We ran PBEsol on Fe2CoIr6 intermetallic (P-31m, no. 162) and found that its mixing energy relative to FeIr2 and CoIr2 in the P-3m1 structure is -6.844 meV atom⁻¹, its Poisson's ratio from the Hill-averaged bulk and shear moduli is 0.243, its longitudinal sound speed in the polycrystalline material is 5.537 km/s, its transverse wave speed cT in a polycrystalline solid is 3.226 km/s and its Debye temperature from elastic wave velocities is 451.6 K.
We ran MACE-MPA-0 (machine-learned potential) on TiHf2Nb3C3 (R3) (remark: doubtful: the cell is unstable against strain in DFT) and found that its elastic modulus C44 is 37.79 GPa, its Poisson's ratio from the Hill-averaged bulk and shear moduli is 0.306, its longitudinal sound speed in the polycrystalline material is 5.111 km/s, its transverse wave speed cT in a polycrystalline solid is 2.702 km/s and its Debye temperature from elastic wave velocities is 366.8 K.
As measured, unstrained CdSnAs2 (chalcopyrite, I-42d) has a = 6.092 Å (X-ray diffraction) and a density of 5.72 g/cm³. We ran r2SCAN on chalcopyrite CdSnAs2 (I-42d) (+1% uniaxial strain along [110]) and found that its cell parameter a is 6.174 Å, its length of lattice vector c is 11.96 Å, its density is 5.552 g/cc, its avg. NN distance rNN is 2.634 Å, its shortest bond length from As to its first coordination sphere is 2.625 Å and its longest As bond length in the first coordination shell is 2.667 Å.
When unstrained MnB2 (P6/mmm) is measured, the volume is 7.93 Å³/atom (diffraction). When AlB2-type MnB2 (+1.5% uniaxial strain parallel to [1-100]) is calculated with HSE06, the atomic volume is 8.4 A^3/atom.
When K3BiSe4 (potassium bismuth selenide) (Cmmm, no. 65) is calculated with LDA, the atomic volume is 29.2 A^3/atom.
When Gd3RbNa2S6 (gadolinium rubidium sodium sulfide) (C2/m, no. 12) is calculated with HSE06, the atomic volume is 25.4 A^3/atom.
We ran HSE06 on MgZn4SSe4 (I-4m2, no. 119) (-2% uniaxial strain parallel to [001]) and found that its mean strain normal to the load axis is 0.761 %.
When Sr2CN2F2 (P-3m1, no. 164) (+1% uniaxial strain parallel to [1-100]) is calculated with WC, the theoretical energy gap is 3.82 eV.
We ran PET-OMAD-S+D3(BJ) (machine-learned potential) on Cd4Br5Cl3 (Pm, no. 6) and found that its formation energy per atom is -1.11 eV per atom.
We ran PBEsol on Ga3P2As (P3m1, no. 156) ((0001) biaxial strain, ε = -0.75%) and found that its theoretical lowest direct bandgap is 1.242 eV.
When CsRbAu2 intermetallic (P4/mmm, no. 123) is calculated with r2SCAN, the theoretical lowest direct bandgap is 1.828 eV.
We ran PET-OMAD-S (machine-learned potential) on MgGeSe2 (P-3m1, no. 164) and found that its formation energy per atom is -0.69 eV per atom.
We ran HSE06+BSE on CsTl2InCl6 (cesium thallium indium chloride) (R3, no. 146) and found that its binding energy of the lowest Q = 0 exciton is 1.254 eV, its lowest optically allowed excitonic transition energy is 3.664 eV and its refractive index at λ = 589 nm from the Bethe–Salpeter equation is 1.983.
We ran PBEsol on CsNa2As (cesium sodium arsenide) (R3m, no. 160) and found that its elastic modulus C13 is 2.24 GPa, its elastic modulus C33 is 21.76 GPa, its elastic modulus C44 is 2.31 GPa and its Poisson's ratio from the Hill-averaged bulk and shear moduli is 0.280.
When LaLuZrGa2 (I-4m2) is calculated with HSE06, the average DOS within approximately ±0.2 eV of the Fermi level is 0.849 states/eV per atom, the Hill shear modulus is 38.36 GPa, the Young's modulus (Voigt–Reuss–Hill average) is 96.88 GPa, the elastic modulus C11 is 100.7 GPa, the elastic modulus C12 is 49.29 GPa and the elastic modulus C13 is 44.32 GPa.
We ran r2SCAN+D4 on AgAlS2 (Pna21) (at 6 GPa) and found that its low-frequency dielectric constant is 7.5.